Calculated properties

W₂SSe₃ (space group No. 156) | HSE | calculated band gap 1.41 eV
wurtzite magnesium telluride, uniaxial strain ε = -2% along [112̄0] | BLYP | cell volume per atom 36.0 A^3/atom [experiment: unstrained MgTe (P63mc): volume = 32.42 Å³/atom (diffraction)]
ZnMoNb₂ (space group No. 123) | HSE (remark: doubtful) | mean carrier speed at the Fermi energy 5.078 10⁵ m/s
GaCaSr₂N₃ (space group No. 123) | rVV10 (remark: doubtful: it includes the strain energy of another functional's geometry) | formation energy -0.72 eV atom⁻¹
SnGeS₄ (space group No. 82) | HSE | calculated smallest direct gap 3.332 eV
C-type lutetium disilicate | SCAN+rVV10 | cell volume per atom 12.4 A^3/atom [experiment: volume = 12.51 Å³/atom (293 K, diffraction)]
CuAg₂SbS₄ (space group No. 121) | r²SCAN | formation energy -0.22 eV atom⁻¹
MoW₃ (space group No. 225) | GGA-PBEsol | mean carrier speed at the Fermi energy 5.606 10⁵ m/s | Drude plasma energy ħω_p averaged over directions 7.554 eV | (ρλ)_avg over directions 7.994 10⁻¹⁶ Ω m²
AgAu₄Ni (space group No. 123), [100]–[001] shear strain: +1.5% | r²SCAN | DOS near E_F (about ±0.2 eV) 0.444 states/eV per atom | strain energy per atom 0.502 meV per atom | shear stress 0.691 GPa
Ga₂CaS₂Te₂ (space group No. 5) | r²SCAN | wavenumber of the lowest-lying optical phonon at the Brillouin zone centre (negative if imaginary) 50.06 cm^-1 | average ε_∞ 5.854 | mean long-wavelength refractive index 2.420
Pb₂VI₆ (space group No. 12), fixed VSn₂I₆ cell | HSE | calculated band gap 2.79 eV
NbTaCs₂O₆ (space group No. 44) | MS0 | orientationally averaged effective hole mass (harmonic average) 4.576 mₑ
Ni₂Cu₂Ti (space group No. 139), fixed TiCu₂Al₂ cell | r²SCAN | DOS near E_F (about ±0.2 eV) 0.837 states/eV per atom | spin polarization near the Fermi level -19.24 % | largest local magnetic moment (spin contribution) 0.815 Bohr magnetons
Pt3S2SeOTe2 (space group Cm) | optB86b-vdW | DOS near E_F (about ±0.4 eV) 0.230 states/eV per atom
FeInBaF₆ (space group No. 156) | PBE0 | largest local magnetic moment (spin contribution) 4.250 Bohr magnetons
GaIn₂ScN₄ (space group No. 160) | DD-RSH-CAM | calculated smallest direct gap 2.430 eV